We ran DFT-PBEsol on zircon-type O₄PSc (I4₁/amd) and found that its lattice parameter a is 6.585 Å, its cell parameter along the c axis is 5.787 Å, its volumetric mass density is 3.704 g/cm3, its ⟨dNN⟩ is 1.646 Å, its shortest center-to-vertex distance in the O coordination polyhedron is 1.545 Å and its first-shell O bond distance (max.) is 1.545 Å. Experiment gives O4PSc (I41/amd) a = 6.574, c = 5.791 Å (diffraction) and a density of 3.7 g/cm³ (tetragonal).
When NbReSSe₃ (P3m1) is calculated with PBE+D3(BJ), the lattice parameter a is 3.348 Å, the cell parameter along the c axis is 12.12 Å, the volumetric mass density is 7.734 g/cm3 and the ⟨dNN⟩ is 2.510 Å.
We ran DFT (LDA) on a two-dimensional (2D) nanosheet of GeSeSnTe (-0.8% in-plane uniaxial strain perpendicular to the shortest lattice vector) and found that its lattice parameter a is 4.161 Å, its unit cell dimension b is 4.433 Å, its ⟨dNN⟩ is 2.681 Å, its vertical height h between the lowest and highest atoms is 2.815 Å, its shortest center-to-vertex distance in the Se coordination polyhedron is 2.660 Å and its first-shell Se bond distance (max.) is 2.676 Å.
We ran DFT-PBEsol on Fe₅Ni₂Pt₃ (P4/mmm) and found that its lattice parameter a is 2.632 Å, its cell parameter along the c axis is 18.07 Å, its volumetric mass density is 13.03 g/cm3, its ⟨dNN⟩ is 2.549 Å, its shortest center-to-vertex distance in the Ni coordination polyhedron is 2.493 Å and its first-shell Ni bond distance (max.) is 2.632 Å.